* orthorhombic ordered Zr0.25Hf0.75O2 in Pmmm, #47: MACE-MPA-0 (machine-learned potential) volume per atom 13 A^3/atom
* ScAlCO in P63mc: PBEsol volume per atom 12 A^3/atom; vs lab value: ScAlCO (R-3m): volume = 11.55 Å³/atom (293 K, diffraction)
* hexagonal ordered Si0.5Ge0.5 in P6_3/mmc, #194: PET-MAD-S 1.6 (machine-learned potential) volume per atom 18 A^3/atom
* rhombohedral indium triphosphide in R-3m, #166, pressurized to 2 GPa: PBE volume per atom 20 A^3/atom; vs lab value: InP3 (R-3m) at ambient pressure: volume = 19.79 Å³/atom (diffraction)
* orthorhombic ordered Ge0.5Si0.5O2 in Cmmm, #65: RPBE volume per atom 9 A^3/atom
* tetragonal La2 Li1 Rh2 in P4/mbm, #127: r2SCAN volume per atom 23 A^3/atom
* monoclinic C1 O1 W2 in Cc, #9: PBE volume per atom 11 A^3/atom
* tetragonal O4 Ti1 V1 in I-4m2, #119, (001) biaxial strain, ε = +2.4%: LDA volume per atom 11 A^3/atom